Compound	Space group	Case	Functional	Remark	Result	observed
chalcopyrite silver aluminum telluride	-	-	SCAN	-	unit-cell parameter a 6.332 Å; unit-cell edge length c 12.073 Å	a = 6.3, c = 11.84 Å (chalcopyrite, 298 K)
KEuGeS$_4$	P2$_1$, no. 4	-	HSE06+D3	-	formation energy -1.3 eV atom⁻¹	-
CsCuZrS$_3$	Cmcm, no. 63	-	r2SCAN meta-GGA	-	formation energy -1.5 eV atom⁻¹	-
NaCl-type sodium iodide	-	-	B3LYP	-	calculated E$_{gap}$ 4.9 eV	band gap 5.8 eV
pyrite-type NiSe2	Pa-3	-	DFT-LDA	-	unit-cell parameter a 5.775 Å	a = 5.96 Å (powder)
Fe2P	P-62m	-	r2SCAN meta-GGA	-	spin magnetic moment of Fe 2.46 Bohr magnetons	ordered moment 0.92 μB (single crystal, for Fe, 77 K, polarized neutron diffraction at liquid-nitrogen temperature)
chromium(III) sulfate	R$\bar{3}$, no. 148	-	revTPSS	-	unit-cell parameter a 8.194 Å; unit-cell edge length c 22.198 Å	a = 8.132, c = 21.943 Å (hexagonal)
brownmillerite Sr$_2$Co$_2$O$_5$	Ima2, no. 46	-	AM05	-	unit-cell parameter a 15.891 Å; length of lattice vector b 5.381 Å; unit-cell edge length c 5.345 Å	a = 15.778, b = 5.574, c = 5.47 Å (diffraction, on the paper's own axes)
jadarite NaLiHSiB$_3$O$_8$	-	-	vdW-DF-cx	-	atomic volume 10 Å³ per atom	volume 9.90 Å³/atom (298 K, diffraction)
ceria (CeO$_2$)	Fm$\bar{3}$m, no. 225	-	PBE+D3	of the electrons alone, at long wavelengths	index of refraction 2.79; refractive index anisotropy (Δn) 0.000	refractive index 2.2 (fluorite, infrared)
hcp ruthenium	-	-	vdW-DF-cx	-	unit-cell parameter a 2.696 Å; unit-cell edge length c 4.255 Å	a = 2.706 Å (hexagonal close-packed)
Li2In2SiSe6	Cc	on the r2SCAN+rVV10 structure	r2SCAN0	-	calculated minimum direct band gap 3.38 eV	band gap 2.54 eV (powder)
Sr2(VO)3(SeO3)5	Pnma	-	r2SCAN+D3	-	spin magnetic moment of V 0.70 Bohr magnetons	-
orthorhombic calcium chloride	Pnnm, no. 58	-	vdW-DF2	-	unit-cell parameter a 6.287 Å; length of lattice vector b 6.589 Å; unit-cell edge length c 4.201 Å	a = 6.24, c = 4.2 Å (on the paper's own axes)
Bi2ZnB2O7	Pba2	-	vdW-DF2	-	bulk modulus K 89 GPa	-
tetragonal LaOCl	P4/nmm	-	HSEsol	-	calculated E$_{gap}$ 5.6 eV	-